According to r2SCAN, Y₂RhNi₃Ga₄ (C222, orthorhombic) has a density of states within about 0.4 eV of the Fermi level of 0.578 states/eV per atom.
According to r²SCAN+D3(BJ)+SOC, Al substituting for Ga in HgGa2Po4 (I-42m) (1 in 10) (remark: doubtful: it includes the strain energy of another functional's geometry) has a substitution energy of -0.05 eV.
According to r2SCAN, Ca₃MgSO₃ (Amm2, orthorhombic) has a formation energy of -2.75 eV per atom.
At the SevenNet-l3i5 (machine-learned potential) level, Br substituting for Te (4-fold site) in Cr4VTe8 (P-3m1) (1 in 16) shows a substitution energy of -0.17 eV.
According to PBEsol, a thin (101)-oriented layer of TaIr (around 11 Å thick, {210} surface in the parent cubic setting, substitutional Rh on the outermost Ir sites) has a density of states within about 0.2 eV of the Fermi level of 0.927 states/eV per atom.
At the r2SCAN level, the (110) surface of Ba2Pt3 (Cmce) (4.9 Å film) shows a calculated band gap of 0.48 eV.
At the rev-vdW-DF2 level, the Pb_Sb defect in LaNiSb (P6₃/mmc, hexagonal) (1/8 substitution) shows a density of states within about 0.4 eV of the Fermi level of 0.654 states/eV per atom.
At the AM05 level, Ti₆ZnBi (Pm-3, cubic) shows a density of states within about 0.4 eV of the Fermi level of 1.426 states/eV per atom.
At the PBEsol level, a thin (110)-oriented layer of Sc₂ZnGa (approximately 9 Å thick, with Al on the outermost Ga sites) shows a work function of 3.87 eV.
According to PBEsol, CrMnAl (I4mm, tetragonal) has an elastic constant C13 of 147.6 GPa, an elastic constant C33 of 310.2 GPa, an elastic constant C44 of 154.7 GPa, a Poisson's ratio (Hill average) of 0.230, a longitudinal speed of sound in a polycrystal of 7.946 km/s and a transverse speed of sound in a polycrystal of 4.708 km/s.
At the r²SCAN+rVV10 level, NbFeGe (Pnma, orthorhombic) shows a density of states within about 0.4 eV of the Fermi level of 0.684 states/eV per atom.
At the vdW-DF-C09 level, the Hg_Ga defect in YPd₈Ga₄ (C2/m, monoclinic) (1/8 substitution) (remark: doubtful: it includes the strain energy of another functional's geometry) shows a substitution energy of 1.06 eV.
According to HSE06+D3(BJ), the Va_Sn× defect in WSnS₄ (P-3m1, trigonal) (48-atom simulation cell) has a calculated gap between filled and empty levels of 0.000 eV.
At the HSE06 level, zirconium monosulfide(100) (P4/nmm, tetragonal) (16.1 Å slab) shows a work function of 3.26 eV.
At the r²SCAN+D3(BJ) level, Mg₂Ga₂Al₃(100) (C2/m, monoclinic) (4.7 Å slab) shows a work function of 4.10 eV.
According to PET-OMat-S+D3(BJ) (machine-learned potential), aluminium chloride (R-3, rhombohedral) has a highest zone-centre vibration of the computed cell of 441.4 cm⁻¹.
According to PBEsol, GaAl₅SbAs₅ (Pmm2, orthorhombic) has a hole mass (harmonic mean over directions) of 0.230 m_e.
At the HSE06 level, P substituting for Te in Hf3Te (P1) (1 in 8) shows a substitution energy of -1.52 eV.
At the PBEsol+DMFT level, the Va_Ba× defect (next to 5 F and 4 O) in Ba₂CrO₃F (P4/nmm, tetragonal) (28-atom simulation cell) shows a largest lasting moment of a d shell in the paramagnet of 2.908 μB and a largest instantaneous moment of a d shell of 3.059 μB.
According to LDA, hafnium disilicide (P2₁/m, monoclinic) has a density of states within about 0.4 eV of the Fermi level of 0.294 states/eV per atom.
At the HSE06@PBE level, zinc telluride(110) (17.1 Å slab) shows a calculated band gap of 2.36 eV. In experiments on bulk ZnTe (F-43m), the band gap is 2.39 eV (2 K).
At the PBEsol level, the (010) surface of Pb5S2SeTe2 (Imm2) (9.3 Å film) shows an electron affinity of 3.76 eV.
At the optPBE-vdW level, InAlS₃ (C2/m, monoclinic) shows a calculated smallest direct gap of 1.357 eV.
At the PBEsol level, Sc2ZrNiAu2Al3 (Amm2) shows an elastic Debye temperature of 362.5 K.